Li9NS3 (Pm-3m): theory against experiment

Lattice constant a: calculated: DFT-r2SCAN 5.483 Å; DFT-HSE06 5.462 Å; DFT-PBEsol 5.455 Å | experiment: 5.515 Å; 5.525 Å (powder X-ray diffraction)